HSE12s run on ordered FeCoSi0.25Ge0.75 (No. 8) finished: computed bandgap energy = 0.00 eV
SevenNet-l3i5 (machine-learned potential) run on Ba1 Se3 Ti1 (No. 156) finished: bulk modulus B = 48 GPa
hybrid DFT (HSE06) run on ordered Ba0.5Ca0.5TiO3 (No. 25), +1.2% (100) biaxial strain finished: distance from calcium to the furthest atom in its first coordination sphere = 2.967 Å
CHGNet 0.3.0 (machine-learned potential) run on brookite TiO2 (Pbca), +1.5% biaxial strain in the (001) plane finished: atomic volume = 11.2 Å^3/atom [lab value: unstrained TiO2 (Pbca): volume 10.72 Å³/atom (diffraction)]